According to DFT-PBEsol, the NiCsI3 (10-10) surface [P6_3/mmc] (20.5 Å thick) (remark: not the ground state) has a calculated band gap of 0.2 eV. In experiments on bulk NiCsI3 (P63/mmc), the optical gap is 1.47 eV (powder, diffuse reflectance).
According to HSE06+D3, Bi2Te3SeCl8 [P1] has a calculated band gap of 1.8 eV.
At the DFT-PBEsol level, orthorhombic YLaO3 shows a calculated band gap of 4.4 eV.
At the hybrid DFT (HSE06) level, the Ru3Zr2Hf (10-10) surface [P-3m1] (7.9 Å thick) shows a calculated band gap of 0.0 eV.